Simulation summary

When Zn3STe2 (space group P3m1) is calculated with PBEsol, the formation energy is -0.5 eV per atom. When monoclinic TiVSe3Te (space group Cm) is calculated with r2SCAN+D3(BJ), the crystallographic density D_x is 5.672 g cm⁻³, the average nearest-neighbor distance is 2.540 angstrom, the unit-cell edge length a is 13.98 angstrom, the length of lattice vector b is 3.485 angstrom, the cell parameter along the c axis is 6.154 angstrom and the conventional unit cell angle β is 115.2 °. When trigonal Al5InN6 (space group P3m1) (-2% biaxial strain parallel to (0001)) is calculated with PBEsol, the atomic volume is 11 Å³ per atom. We ran TASK on SnGeCSi5 (space group P222) (+3% uniaxial strain along [001]) and found that its DOS within ~0.2 eV of E_F is 0.086 states/eV per atom. In experiments on Ru2Sr3O7 (I4/mmm), a = 3.887, c = 20.732 Å (295 K, powder X-ray diffraction). We ran r²SCAN on tetragonal Ru2Sr3O7 (space group I4/mmm) and found that its unit-cell edge length a is 3.939 angstrom, its cell parameter along the c axis is 20.30 angstrom, its crystallographic density D_x is 6.084 g cm⁻³, its average nearest-neighbor distance is 2.121 angstrom, its shortest O–X distance (X in the first shell) is 1.970 angstrom and its d_max from O to its first coordination shell is 1.993 angstrom. When OsS2Br12 (space group C2/m) (at 1.5 GPa) is calculated with r2SCAN+rVV10, the unit-cell edge length a is 13.46 angstrom, the length of lattice vector b is 10.98 angstrom, the cell parameter along the c axis is 6.078 angstrom, the crystallographic density D_x is 4.752 g cm⁻³, the average nearest-neighbor distance is 2.339 angstrom and the shortest S–X distance (X in the first shell) is 2.192 angstrom. We ran HSE06 on MgBe3SeTe3 (space group Amm2) and found that its formation energy is -0.6 eV per atom. When Co3AgCu2Au2 (space group R3m) is calculated with SevenNet-0 (machine-learned potential), the atomic volume is 14 Å³ per atom.